Computed values

DFT (LDA) predicts that Al₂Ga₅InP₆Sb₂ [Fmm2] has an electron band mass of 0.09 m_e. DFT (LDA) gives the (112̄0) face of GaScN₂ [P3m1] (6.8 Å thick layer) (remark: doubtful: it includes the strain energy of another functional's geometry) a surface energy of 1.58 J m⁻². DFT-r2SCAN predicts that ZrHf₃C₂Si₂ [Pm] has a V/N of 14.3 Å^3/atom. LAK gives scandium on the hafnium site in AlB2-type HfB₂ [P6/mmm] (1 out of 8) a density of states N(E) averaged over approximately E_F ± 0.4 eV of 0.089 states/eV per atom. rev-vdW-DF2 gives selenium on the fluorine site in Ta₂F [Fmmm] (1 out of 12) a density of states N(E) averaged over approximately E_F ± 0.4 eV of 0.680 states/eV per atom. MACE-MPA-0 (machine-learned potential) predicts that NbSiC₂ [P3m1] has an enthalpy of formation of -0.03 eV atom⁻¹. DFT-HSE06 predicts that a two-dimensional (2D) nanosheet of GaIn₃Se₄ [Pm] (2 monolayers) has a theoretical minimum vertical band gap of 1.871 eV. HSEsol predicts that ScGe2SbTe5 [P3m1] has a theoretical largest spacing between adjacent energy levels near the Fermi level of 0.675 eV and a theoretical gap between the highest occupied and lowest unoccupied levels of 0.675 eV. PBE+D3(BJ) predicts that MoTaSe₄ [P6̄m2] has a lattice constant a of 3.352 Å and a lattice constant c of 12.65 Å. PET-OMAD-S (machine-learned potential) gives Al₂GaP₃ [I4̄m2] a V/N of 20.3 Å^3/atom. PW91 predicts that the (010) surface of HfZrO4 [P21/m] (7.1 Å film) (remark: doubtful: it includes the strain energy of another functional's geometry) has a surface energy of 0.96 J m⁻². SevenNet-0 (machine-learned potential) predicts that a neutral tellurium-on-selenium antisite in Hg₂CdSeTe₂ [P3m1] (24 atoms per supercell, pure elements as reference) has a formation energy of 0.15 eV. PET-MAD-S 1.6 (machine-learned potential) gives a neutral aluminum monovacancy in AlTi₃N₄ [P3m1] (32 atoms per supercell, pure elements as reference) a formation energy of 3.07 eV. DFT-PBE gives In3Ga2P4As [R3m] a V/N of 24.8 Å^3/atom. BLYP gives the (112̄0) face of ZrCaNP [R3m] (5.3 Å thick layer) a VBM depth below vacuum of 3.31 eV. vdW-DF gives the (111) face of Ru₂P [Fm3̄m] (12.7 Å thick layer) an E_vac − E_F of 4.39 eV. DFT-r2SCAN gives the (110) face of AlCuCo [I4mm] (10.0 Å thick layer) a density of states N(E) averaged over approximately E_F ± 0.2 eV of 0.575 states/eV per atom. rev-vdW-DF2 predicts that the (112̄0) face of In₅P₂As₃ [R3m] (8.6 Å thick layer) (remark: doubtful: it includes the strain energy of another functional's geometry) has a surface energy of 0.61 J m⁻². DFT-PBEsol gives a neutral tin monovacancy in rutile SnO₂ (24-atom simulation cell, +2% equibiaxial strain parallel to (001)) an average outward relaxation of the first-neighbor shell around the defect of 0.106 Å and a maximum displacement of a host atom from its unrelaxed position of 0.122 Å. MS2 gives a two-dimensional (2D) nanosheet of MoTiTe₂Se₂ (remark: doubtful: it includes the strain energy of another functional's geometry) an alloy formation energy referenced to the corresponding TiMoSe₄ and TiMoTe₄ sheets of -7.763 meV/atom. DFT-PBEsol gives lithium on the copper site in CuAl₂ [P3̄m1] (biaxially strained by +2% in the (0001) plane ({111} in cubic notation), substituted fraction 1/9) a substitution energy of 0.16 eV. DFT-PBE gives the (112̄0) face of PtKCsCl₃Br₃ [R3m] (7.5 Å thick layer) a VBM depth below vacuum of 6.61 eV. SevenNet-l3i5 (machine-learned potential) predicts that Cd₃Mg₄O₇ [C2/m] has a VRH shear modulus G of 65.42 GPa, a Young's modulus E in the Hill approximation of 169.6 GPa, an ω_max(Γ) of the simulation cell of 541.8 cm⁻¹, a Poisson's ratio (Voigt–Reuss–Hill average) of 0.296, a longitudinal sound speed in the polycrystalline material of 6.333 km s⁻¹ and an isotropic aggregate V_S of 3.406 km s⁻¹. HSE06@PBE predicts that a sheet of PbSnO2 [P4mm] (2 layers) (remark: doubtful) has a CBM depth below vacuum of 3.96 eV. DFT-PBEsol gives ruthenium on the platinum site in Al₄CuPt [I422] (1 out of 4) a substitution energy of 0.92 eV. r2SCAN+D4 gives the (001) face of bcc In (5.6 Å thick layer) a surface energy of 0.54 J m⁻². Measurements on In (I4/mmm) find a mean surface energy of 0.63 J/m² (generally measured just below the melting point). PBE+D3(BJ) gives a sheet of Bi3SbTe6 [Pm] (2 layers) (remark: doubtful) a CBM depth below vacuum of 4.42 eV. DFT-PBE gives a neutral O vacancy (next to 4 Mg) in MgZnO2 [P3m1] (32-atom cell, from the pure elements) (remark: doubtful: it includes the strain energy of another functional's geometry) a formation energy of 5.83 eV. HSE06@PBE predicts that the (110) face of stishovite (SiO₂) [P4₂/mnm] (14.7 Å thick layer) has a theoretical band gap of 5.93 eV. As measured, bulk SiO2 (P42/mnm) has an optical gap of 8.75 eV (single crystal, 290 K, optical absorption threshold). DFT-PBE gives As substituting for P (next to 2 Mo and 4 W) in TaWMo2P4 [Pmm2] (under -0.8% of biaxial strain in the (001) plane (on the ordered crystal's own axes), 25% As) a lattice constant a of 3.201 Å, a lattice parameter b of 3.234 Å, a lattice constant c of 11.68 Å, a doped-site bond distance d_avg, averaged over the 6 nearest neighbours of 2.557 Å and a per-atom volume change ΔV/V_0 of 2.263 %. DFT-PBEsol predicts that NiLiP₂O₇ [C2] has a density of states N(E) averaged over approximately E_F ± 0.4 eV of 0.250 states/eV per atom, a spin polarization around the Fermi energy of 45.03 % and a largest on-site spin moment of 0.823 Bohr magnetons. optB86b-vdW gives a two-dimensional (2D) nanosheet of W₃TaS₈ [Cm] (1L) an E_vac − E_F of 5.83 eV.